Simulation summary

Crystal  Space group  Case  Method  Remark  Result  observed
Si2N2O  Cmc21  -4.5% biaxial strain in the (010) plane  r²SCAN  -  longest center-to-vertex distance in the Si coordination polyhedron 1.714 Å; relative change in the (010) interplanar spacing 1.762 %  -
HgTe  F-43m  -1.2% biaxial strain in the (001) plane  GGA-PBEsol  without LO-TO splitting  highest optical phonon frequency at Γ 113 cm-1  HgTe (zinc blende, F-43m): highest zone-centre phonon = 116 cm⁻¹ (film, 1.5 K, resonant Raman scattering)
Al1 Nb4 O16 Sb3  P1, no. 1  -  r²SCAN  doubtful: two programs disagree under PBEsol  unit-cell edge length c 8.691 Å  -
ordered CdS₀.₈Te₀.₂  I-4, no. 82  -  BLYP+D3(BJ)  -  CBM effective mass 0.10 mₑ  -
Se1 Sr1  R3m, no. 160  -  DD-r2SCANH  -  computed electronic band gap 3.79 eV  Se1 Sr1 (NaCl type, Fm-3m): band gap = 3.81 eV (single crystal, 2 K, indirect, X conduction band to Gamma valence band)
Fe1 Ta5  P4/mmm, no. 123  -2.4% biaxial strain parallel to (100)  GGA-PBEsol  -  lowest q = 0 optical phonon frequency ν_opt (minus sign if imaginary) 57.19 cm-1  -
SnSb2S2Te2  R3m  +1.6% uniaxial strain along [1-100]  LDA  -  volume 26.7 Å³/atom  -
Mo1 Ti2 Zn3  P4/mmm, no. 123  -  HSE  -  electronic density of states near the Fermi level (within about 0.2 eV) 0.536 states/eV per atom  -
VRuPtAu  Pmmm  -3% biaxial strain in the (100) plane  PBEsol+SOC  -  electronic density of states near the Fermi level (within about 0.2 eV) 1.002 states/eV per atom; max. atomic spin moment ms 0.950 Bohr magnetons; maximum absolute m_orb over all atomic sites 0.028 Bohr magnetons  -
Pb1 S1 Se1 Sn1  R3m, no. 160  P = 0.5 GPa  CAM-B3LYP  doubtful: it relaxed to a cell whose proportions differ from the given one's by over 8%  computed smallest valence-to-conduction band gap at the same k-point 3.230 eV  -
K1 P1 S3  Immm, no. 71  -  r²SCAN  -  highest Gamma-point phonon wavenumber of the calculated cell 666.7 cm-1  -
Ni1 S1  F-43m, no. 216  -  GGA-PBEsol  -  electronic density of states near the Fermi level (within about 0.2 eV) 0.956 states/eV per atom; mean magnitude of the group velocity on the Fermi surface 5.316 10⁵ m/s; polycrystalline shear modulus in the Voigt-Reuss-Hill approximation 18.91 GPa; Hill-averaged Young's modulus 54.00 GPa; relative energy E_rel (reference: R3m structure) 70.58 meV per atom; isotropic Poisson ratio (VRH) 0.428  -
Be1 S2 Zn1  P-4m2, no. 115  -  GGA-PBEsol  -  formation enthalpy -0.94 eV atom⁻¹  -
Ga1 In1 Te3  Cmc2₁, no. 36  -  HSE06+D3(BJ)  without LO-TO splitting  highest optical phonon frequency at Γ 243 cm-1  -
Cs4Si2As3P  Cm  -  GGA-PBEsol  -  mean clamped-ion dielectric constant 6.264; long-wavelength refractive index n∞ averaged over polarisation directions 2.503  -
In5AsSb4  R3m  -  PBEsol+D3(BJ)  doubtful: it includes the strain energy of another functional's geometry  formation enthalpy 0.01 eV atom⁻¹  -
wurtzite MgTe  P6₃mc, no. 186  -  GGA-PBEsol  -  volume 33.4 Å³/atom  volume = 33.00 Å³/atom (diffraction)
Li2 P1 Rb1  R-3m, no. 166  -  r²SCAN  -  formation enthalpy -0.66 eV atom⁻¹  -
Au1 Cr1 Zr2  Fm-3m, no. 225  cell parameters taken from Zr₂MoAu  HSE  -  electronic density of states near the Fermi level (within about 0.2 eV) 0.689 states/eV per atom; degree of spin polarisation around EF -15.13 %; max. atomic spin moment ms 3.978 Bohr magnetons  -
S3 Si2  R-3m, no. 166  -  rVV10  -  volume 18.1 Å³/atom  -
C1 Si1  I2₁2₁2₁, no. 24  -  GGA-PBEsol  -  volume 10.9 Å³/atom  C1 Si1 (R3m): volume = 10.33 Å³/atom (diffraction)
Hf2 Sn1  I4/mcm, no. 140  -  r2SCAN+rVV10+SOC  -  electronic density of states near the Fermi level (within about 0.2 eV) 0.368 states/eV per atom  -
Ca1 O3 Pd1  R-3, no. 148  -  GGA-PBEsol  without LO-TO splitting  highest optical phonon frequency at Γ 639 cm-1  -
Br6 Ge2 Sr1  C2/m, no. 12  -  rVV10  without LO-TO splitting  highest optical phonon frequency at Γ 174 cm-1  -
Cd2 Zn1  Fm-3m, no. 225  cell parameters taken from ZnSn₂  GGA-PBEsol  -  direction-averaged ωp 7.832 eV; direction-averaged resistivity scaling figure of merit (ρ0λ) 9.972 10⁻¹⁶ Ω m²  -
titanite-type CaGe₂O₅  C2/c, no. 15  -2% biaxial strain parallel to (001)  HSE  -  computed smallest valence-to-conduction band gap at the same k-point 4.880 eV  -
ScTeSe  Cm  -  PET-OMat-S (machine-learned potential)  -  highest Gamma-point phonon wavenumber of the calculated cell 267.2 cm-1; formation energy referenced to the C2/m phases of ScSe₂ and ScTe₂ 22.25 meV per atom  -
Ba2 Br6 K1 Tl1  R3, no. 146  -  rev-vdW-DF2  -  computed electronic band gap 4.04 eV  -
Cu3 N1  Pm-3m, no. 221  +1.5% biaxial strain parallel to (001)  GGA-PBEsol  -  lowest q = 0 optical phonon frequency ν_opt (minus sign if imaginary) 89.36 cm-1  -
Ba1 Cd2 N2  P-3m1, no. 164  -  GGA-PBEsol  doubtful: it relaxed to a cell whose proportions differ from the given one's by over 8%  highest Gamma-point phonon wavenumber of the calculated cell 439.4 cm-1  -
Ag2 Pb1 Se2 Te1  Cmc2₁, no. 36  cell parameters taken from Ag₂SnSe₂Te  GGA-PBEsol  -  electronic density of states near the Fermi level (within about 0.4 eV) 0.494 states/eV per atom  -
wurtzite-kesterite Cu₂ZnSiS₄  -  +2% [100] uniaxial strain  r2SCAN+D3(BJ)  -  mean clamped-ion dielectric constant 6.749; long-wavelength refractive index n∞ averaged over polarisation directions 2.598  -